Simulation summary

1. MgZn3O4 in Pmm2, -2% biaxial strain in the (001) plane: PBEsol (remark: without LO-TO splitting) ω_max(Γ) 560 cm⁻¹
2. Co4ScSi in P-6m2, No. 187, (0001) biaxial strain, ε = +1.2%: PBE εzz (z normal to the (0001) plane) -0.950 %
3. SSe3W2 in Cm, No. 8, (001) biaxial strain, ε = +2.4%: rev-vdW-DF2 V/N 20.7 Å³ per atom
4. titanium dioxide in P3_221, No. 154: PBE electron effective mass 1.20 m0 [experiment: TiO2 (anatase, I41/amd): electron mass 1 m_e (smallest effective mass, slightly oxygen-deficient)]
5. BaPb in Cmcm, No. 63, (001) biaxial strain, ε = +0.8%: PBE D(E) averaged from about 0.2 eV below to about 0.2 eV above EF 0.432 states/eV per atom
6. MoRu in Cmmm, No. 65: r2SCAN V/N 14.7 Å³ per atom
7. NiSi2 in Fm-3m, -0.8% uniaxial strain along [001]: LDA V/N 12.8 Å³ per atom [experiment: unstrained NiSi2 (Fm-3m): volume 13.17 Å³/atom (diffraction)]
8. SSe5Zn6 in R3, No. 146: PBEsol (remark: without LO-TO splitting) ω_max(Γ) 294 cm⁻¹
9. As4GaIn3 in R3m, No. 160, ε_[0001] = +1.2%, uniaxial: PBE V/N 28.4 Å³ per atom
10. Ge7Si in Pmm2, No. 25: LDA crystallographic density Dx 5.084 g/cm3, average nearest-neighbor distance 2.407 Å, cell parameter a 3.954 Å, lattice constant b 12.96 Å, lattice parameter c 6.839 Å, ⟨dNN⟩ (Si site, 4-fold coordination) 2.393 Å
11. HfSi4VW2 in Pmm2, No. 25: SCAN (remark: doubtful: it includes the strain energy of another functional's geometry) E_f -0.10 eV atom⁻¹
12. AuMgNiY2 in Cmmm, No. 65: PET-OMat-S (machine-learned potential) bulk modulus K 69 GPa
13. spinel zirconium(IV) nitride: LAK theoretical E_gap 1.12 eV [experiment: Zr3N4 (cubic (c-Zr3N4), I-43d): band gap 1.6 eV]
14. Cd2S2SnTe in Imm2, No. 44: LAK (remark: doubtful: it includes the strain energy of another functional's geometry) E_f -0.44 eV atom⁻¹
15. C3N5Nb8 in Amm2, No. 38, ε_[010] = +1.5%, uniaxial: MACE-MPA-0 (machine-learned potential) V/N 11.3 Å³ per atom
16. PrN in Fm-3m: r2SCAN (remark: doubtful: the cell isn't fully relaxed) net spin moment 0.98 μB/atom